Computed values

GGA-PBE run on F3 H1 Li2 [P-6m2] finished: mean atomic volume = 8.6 Å³ per atom
r²SCAN run on Be4 Mo1 Ti1 [P-3m1] finished: mean atomic volume = 10.7 Å³ per atom
r²SCAN run on Li3 N4 Na1 [Pmma], non-spin-polarized finished: mean atomic volume = 10.7 Å³ per atom
r²SCAN run on F6 Na2 Zr1 [Fddd] finished: mean atomic volume = 13.7 Å³ per atom [measured: F6 Na2 Zr1 (P21/c): volume 13.34 Å³/atom (diffraction)]
HSE run on Be1 O5 Sm2 Sr1 [Pna21] finished: mean atomic volume = 12.2 Å³ per atom
r2SCAN+U run on Fe1 Hg2 O6 W1 [P-1] finished: mean atomic volume = 12.2 Å³ per atom
r²SCAN run on F5 Hf1 Rb1 [P4/mmm] finished: mean atomic volume = 19.9 Å³ per atom [measured: F5 Hf1 Rb1 (P21/c): volume 14.90 Å³/atom (diffraction)]
HSE06+D3 run on Cl3 Ni1 Tl1 [Pm-3m] finished: mean atomic volume = 22.3 Å³ per atom
r²SCAN run on Hf1 Mn1 Rh2 [Fm-3m] finished: mean atomic volume = 15.6 Å³ per atom
r²SCAN run on Mo1 O6 Rh2 [P2] finished: mean atomic volume = 10.5 Å³ per atom [measured: Mo1 O6 Rh2 (P42/mnm): volume 10.68 Å³/atom (diffraction)]
r²SCAN run on Br3 I1 Nb1 [C2/m] finished: mean atomic volume = 33.7 Å³ per atom
r2SCAN+rVV10 run on As1 Au1 Bi1 Cs1 [Cmc21] finished: mean atomic volume = 35.0 Å³ per atom